ordered LiTa0.5Nb0.5O3 (C2) (+1% axial strain in the [010] direction) was studied in MACE-MPA-0 (machine-learned potential), where its volume equals 12.8 Å³/atom.
zinc-blende GaBi (F-43m) was studied in revPBE+D3(BJ), where its density of states within about 0.2 eV of the Fermi level equals 0.083 states/eV per atom.
Within DFT (PBEsol), LiPbAlBi2 (Pmmm) (+3.6% biaxial strain in the (001) plane) is found to have an energy relative to the unstrained cell of 5.431 meV/atom and a mean in-plane stress, positive in tension of 0.751 GPa.
Within DFT (PBE), Ag9InSnBi (P3m1) (+2% biaxial strain in the (0001) plane) is found to have a strain normal to the (0001) plane of -2.212 %.
Within r2SCAN+rVV10, ordered TiTa0.5Nb0.5Ru2 (P4/mmm) (remark: doubtful) is found to have a density of states within about 0.2 eV of the Fermi level of 0.763 states/eV per atom.
Within HSE06@PBE, LaYAl2O6 (R32) (+5.4% shear strain between [1-100] and [0001]) is found to have a calculated smallest direct gap of 5.769 eV.
tetragonal K2SnBr6 (P4/mnc) was studied in DFT (PBEsol) (remark: doubtful: it includes the strain energy of another functional's geometry), where its energy of formation equals -1.46 eV/atom. In the lab, K2SnBr6 (P21/c) shows a formation enthalpy of -1214 kJ/mol (at 298 K, by solution calorimetry).
Within DFT (PBE), hexagonal close-packed Ni is found to have a density of states within about 0.2 eV of the Fermi level of 2.056 states/eV per atom, a mean Fermi velocity of 2.081 10⁵ m/s, a spin polarisation near the Fermi level of -83.33 % and a largest spin moment on one atom of 0.651 μB. As measured, Ni (fcc, Fm-3m) has an ordered moment of 0.6 μB (for Ni, 0 K, neutron diffraction).
Pb2HfSnO6 (I4mm) (under an applied pressure of 2 GPa) was studied in mBJ, where its hole mass (harmonic mean over directions) equals 0.775 m_e.
ordered Ta0.75Nb0.25C (Cmmm) was studied in optB88-vdW, where its density of states within about 0.2 eV of the Fermi level equals 0.328 states/eV per atom.
LaAgO2 (R-3m) (+1% axial strain in the [0001] direction) was studied in HSE06@PBE, where its calculated band gap equals 4.29 eV.
Within DFT (PBE), Cu2AsF (P-4m2) is found to have an energy of formation of -0.43 eV/atom.
kesterite-type Cu2HgSnSe4 ((001) biaxial strain, ε_∥ = +2%, ε_⊥ = 0) was studied in PBEsol+D3(BJ), where its energy relative to the unstrained cell equals 7.606 meV/atom and its mean in-plane stress, positive in tension equals 2.430 GPa.
ScLaBiFeO6 (R3) ((0001) plane strained biaxially by +2.4%) was studied in DFT (PBEsol) (remark: doubtful), where its hole mass (harmonic mean over directions) equals 6.401 m_e.
In2NAs (P3m1) ((0001) plane strained biaxially by +0.5%) was studied in PBE+D3, where its volume equals 22.2 Å³/atom.
Within GFN1-xTB (tight binding), a nanosheet of HfPt3Se8 (in-plane ε_xx = ε_yy = +2.4%) is found to have an energy relative to the unstrained cell of 9.178 meV/atom and a mean in-plane stress, positive in tension of 1.466 N/m.
MgSiN2 (P-6m2) was studied in DFT (PBE), where its calculated smallest direct gap equals 0.653 eV. When MgSiN2 (Pna21) is measured, the smallest direct gap is 6.35 eV (film, optical transmittance).
In5AlP4As2 (Cm) ((001) plane strained biaxially by +3%) was studied in DFT (PBEsol), where its longest distance from As to its first shell of neighbours equals 2.655 Å and its strain normal to the (001) plane equals -1.730 %.
Zn5S3Se2 (Cm) (+3% uniaxial strain along [001]) was studied in DFT (r2SCAN), where its lattice constant a equals 12.92 Å, its lattice constant b equals 3.862 Å, its lattice constant c equals 9.811 Å, its density equals 4.572 g/cm³, its mean distance to the nearest neighbour equals 2.369 Å and its shortest distance from S to its first shell of neighbours equals 2.345 Å.
Within revPBE, B2 RuAl (Pm-3m) is found to have an energy of formation of -0.63 eV/atom. Measurements on it find a formation enthalpy of -120 kJ/mol.
Within DFT (PBEsol), Ca2NbSnO6 (I4/m) (at 7.5 GPa) is found to have a calculated band gap of 0.00 eV.
Within rigid-ion Morse (force field), ordered BaZr0.5Ti0.5O3 (Amm2) ((100) plane strained biaxially by -1%) (remark: doubtful; without LO-TO splitting) is found to have a top optical phonon of 938 cm-1.
cubic SrTiO3 (Pm-3m) (+1% axial strain in the [001] direction) was studied in DFT (PBE), where its energy relative to the unstrained cell equals 0.877 meV/atom and its uniaxial stress, positive in tension equals 2.550 GPa.
thortveitite-type Mg2P2O7 was studied in HSE06@PBE, where its calculated band gap equals 7.56 eV.
Within PET-OMAD-S (machine-learned potential), tetragonal LiH2N (+0.75% shear deformation between [001] and [110]) is found to have an energy relative to the unstrained cell of 0.006 meV/atom and a shear stress of 0.089 GPa.
A nanosheet of VReS4 (+4.5% uniaxial strain along the shortest lattice vector, other dimensions fixed) was studied in optB88-vdW, where its calculated band gap equals 0.66 eV.
ordered Cd0.5Zn0.5Sc2O4 (F-43m) (under an applied pressure of 20 GPa) was studied in DFT (PBEsol), where its volume equals 11.1 Å³/atom.
ordered Ba0.5Sr0.5TaO3 (Amm2) was studied in SevenNet-0 (machine-learned potential), where its lowest optical phonon at the zone centre (negative if imaginary) equals 54.84 cm⁻¹.
Within DFT (r2SCAN), NaLaHfSnO6 (I-4) (+1.6% axial strain in the [110] direction) (remark: doubtful) is found to have a mean electron mass of 0.85 m_e.
Ni8GeSi7 (Cm) (+1.6% biaxial strain in the (001) plane, other dimensions held) was studied in DFT (r2SCAN) (remark: doubtful), where its energy relative to the unstrained cell equals 7.257 meV/atom.
CsRbSnI6 (F-43m) was studied in hybrid DFT (HSE06), where its calculated smallest direct gap equals 0.665 eV.
MgAuAl (F-43m) (on the lattice of LuAuAl) was studied in DFT (r2SCAN), where its density of states within about 0.2 eV of the Fermi level equals 0.422 states/eV per atom and its mean Fermi velocity equals 10.00 10⁵ m/s.